C6H11NO3S (C2): theory against experiment

Volume: experiment: 9.61 Å³/atom (98 K, diffraction) | calculated: r2SCAN+rVV10 9.23 Å³/atom